* 1T-PtSSe, two-dimensional structure, 2L: r2SCAN (remark: doubtful) E_vac − E_VBM 5.96 eV
* 1T-SnSSe, two-dimensional structure, 4L: PBE+D3(BJ) (remark: doubtful) E_vac − E_VBM 6.36 eV
* monoclinic InCuSeS (010) surface [Cc], d_slab = 11.9 Å: r2SCAN E_vac − E_VBM 5.13 eV
* strontiofluorite (SrF2), (111) slab, d_slab = 13.5 Å: HSE06@PBE E_vac − E_VBM 9.48 eV [experimental value: SrF2 (Fm-3m): ionisation energy 10.96 eV (printed as work function, Fermi energy plus half the gap)]
* monoclinic PtSnS2Se2 [C2/m], two-dimensional structure, 1-layer: r2SCAN E_vac − E_VBM 6.27 eV
* wurtzite CdSe [P63mc], (10-10) surface, 11.2 Å film: PBEsol E_vac − E_VBM 5.67 eV [experimental value: CdSe (P63mc): ionisation energy 6.62 eV (photoemission)]
* SnGeSe2 [Pmc21], sheet, 2 layers: LDA (remark: doubtful) E_vac − E_VBM 4.31 eV
* zinc-blende AlN (110) surface, d_slab = 7.7 Å: PBEsol E_vac − E_VBM 5.54 eV [experimental value: AlN (P63mc): ionisation energy 9.5 eV (air-exposed epitaxial film, unchanged after sputter and anneal, synchrotron ARUPS)]